1. Li2AgAsS4 (#121): PET-OMat-S (machine-learned potential) (remark: without LO-TO splitting) highest zone-center phonon 378 cm-1
2. LiYPdPb (#216): LDA (remark: without LO-TO splitting) highest zone-center phonon 327 cm-1
3. Ca2CuZn (#160): rVV10 (remark: without LO-TO splitting) highest zone-center phonon 196 cm-1
4. InGa5Sb5As (P3m1): PET-OMat-S+D3(BJ) (machine-learned potential) (remark: without LO-TO splitting) highest zone-center phonon 244 cm-1
5. V5Ni (#65), at 1.5 GPa: MEAM (force field) (remark: without LO-TO splitting) highest zone-center phonon 332 cm-1
6. TaIrAl (I4mm): HSE06 (remark: without LO-TO splitting) highest zone-center phonon 358 cm-1
7. RbCrSe2 (#119): SevenNet-0 (machine-learned potential) (remark: doubtful: it relaxed to a cell whose proportions differ from the given one's by over 8%; without LO-TO splitting) highest zone-center phonon 215 cm-1
8. NbPtSi2 (#129): PBEsol (remark: without LO-TO splitting) highest zone-center phonon 360 cm-1
9. chalcopyrite zinc germanium diarsenide, -3% uniaxial strain along [100]: LDA (remark: without LO-TO splitting) highest zone-center phonon 279 cm-1 [experiment: unstrained ZnGeAs2 (I-42d): highest zone-centre phonon 276 cm⁻¹ (room-temperature micro-Raman)]
10. Cu2Co2PtNi (#123): PBEsol (remark: without LO-TO splitting) highest zone-center phonon 280 cm-1
11. InSnBi (F-43m): HSE06 (remark: without LO-TO splitting) highest zone-center phonon 92 cm-1
12. LaRhSn3 (#107): HSE06 (remark: without LO-TO splitting) highest zone-center phonon 232 cm-1
13. In5Ga2As3Bi4 (R3m): PET-MAD-S 1.6 (machine-learned potential) (remark: without LO-TO splitting) highest zone-center phonon 234 cm-1
14. Hf3SiC (#221): SevenNet-l3i5 (machine-learned potential) (remark: without LO-TO splitting) highest zone-center phonon 469 cm-1
15. Sr2AuO2Cl (R-3m): MACE-MPA-0 (machine-learned potential) (remark: without LO-TO splitting) highest zone-center phonon 471 cm-1
16. ZrMoN (#129), at 4 GPa: r²SCAN (remark: without LO-TO splitting) highest zone-center phonon 568 cm-1
17. SrAuGe3 (I4mm): HISS (remark: doubtful: differences from other cells or methods may come from unequal k-meshes, smearings or other settings; without LO-TO splitting) highest zone-center phonon 230 cm-1
18. Sc4Au3In (R-3m), at 1.5 GPa: PBEsol (remark: without LO-TO splitting) highest zone-center phonon 227 cm-1
19. Sr3La3AlGa2Si3 (C2): PBEsol (remark: without LO-TO splitting) highest zone-center phonon 329 cm-1
20. strontium tin oxide (#12): PBEsol (remark: without LO-TO splitting) highest zone-center phonon 683 cm-1
21. Ti2TaMo2 (#166): MACE-MPA-0 (machine-learned potential) (remark: without LO-TO splitting) highest zone-center phonon 235 cm-1
22. HfZrPt2Ga4 (Amm2), at 8 GPa: PBEsol (remark: without LO-TO splitting) highest zone-center phonon 273 cm-1
23. OsGa3 (#136), +2.4% biaxial strain in the (001) plane: PBEsol (remark: without LO-TO splitting) highest zone-center phonon 281 cm-1
24. Zn2N (Pnnm): PBEsol (remark: without LO-TO splitting) highest zone-center phonon 395 cm-1
25. Ta2NbWS6 (#146): PBEsol (remark: without LO-TO splitting) highest zone-center phonon 451 cm-1
26. Ta2P3 (P-6m2), on the lattice of Mo2P3: r²SCAN (remark: without LO-TO splitting) highest zone-center phonon 644 cm-1
27. Ti4Ta4CrMo (#2), -3.6% biaxial strain in the (001) plane: r²SCAN (remark: without LO-TO splitting) highest zone-center phonon 264 cm-1
28. TiPtPd2 (#123): PBEsol (remark: without LO-TO splitting) highest zone-center phonon 216 cm-1
29. zincblende aluminium arsenide (#216), +2% biaxial strain in the (111) plane, other dimensions held: r²SCAN (remark: without LO-TO splitting) highest zone-center phonon 346 cm-1 [experiment: unstrained AlAs (zinc blende, F-43m): highest zone-centre phonon 363 cm⁻¹ (Raman)]
30. CaGa2As2O7 (#155): MACE-MPA-0 (machine-learned potential) (remark: without LO-TO splitting) highest zone-center phonon 879 cm-1
31. Zr2CuAs4 (#115), -0.75% biaxial strain in the (001) plane: MACE-MPA-0 (machine-learned potential) (remark: without LO-TO splitting) highest zone-center phonon 219 cm-1
32. Al7P6Sb (#160): r²SCAN (remark: without LO-TO splitting) highest zone-center phonon 474 cm-1